* alpha-YbH2, +2% [100] uniaxial strain: PBEsol low-frequency dielectric constant 9.2
* rhombohedral PtNiCu3 (R3m, No. 160), +1% (0001) biaxial strain: EAM (force field) cell volume per atom 12.3 A^3/atom
* orthorhombic ordered Si0.5Ge0.5 (Pmma, No. 51): GFN1-xTB (tight binding) lowest zone-centre optic mode frequency (negative when imaginary) 82.81 1/cm
* trigonal CrVBi2 (P-3m1, No. 164), (0001) in-plane biaxial strain of +1.6%, no out-of-plane cell relaxation: PBE near-Fermi-level density of states (DOS, window half-width ≈ 0.2 eV) 0.890 states/eV per atom, near-EF spin polarization 62.35 %, largest local spin magnetic moment μ_spin 3.071 μ_B
* nickeline (NiAs), lattice parameters set to MnAs values: LDA magnetization M 0.00 μ_B/atom
* 2H-CuGaO2 (P63/mmc): PBEsol cell volume per atom 10.9 A^3/atom; vs measured: CuGaO2 (R-3m): volume = 11.32 Å³/atom (diffraction)
* cubic ordered Si0.125Ge0.875 (P-43m, No. 215): PBE (remark: doubtful: the k-mesh, or the interpolation on it, may be too coarse) empirical Vickers hardness estimate 4.812 GPa, longitudinal wave velocity of the polycrystalline aggregate 4.525 km/s, isotropic aggregate VS 2.590 km/s, Debye temperature ΘD from the average sound velocity 299.4 K
* CuPt-ordered Ga0.5Al0.5As, +1.5% [0001] uniaxial strain: PBEsol cell volume per atom 23.2 A^3/atom
* monoclinic Y2HfTiO7 (Cm, No. 8), -0.5% (100) biaxial strain: PBE hole effective mass (harmonic mean over directions) 1.562 m_e
* tetragonal La4InSnSi4 (P4/m, No. 83), at p = 1.5 GPa: PBE change in cell volume -2.375 %
* trigonal Li2SrSiO4 (P3121, No. 152), at p = 10 GPa: HSE06@PBE theoretical VBM–CBM gap 6.83 eV
* orthorhombic BaPbZr2O6 (Pmm2, No. 25): HSE06 theoretical VBM–CBM gap 4.78 eV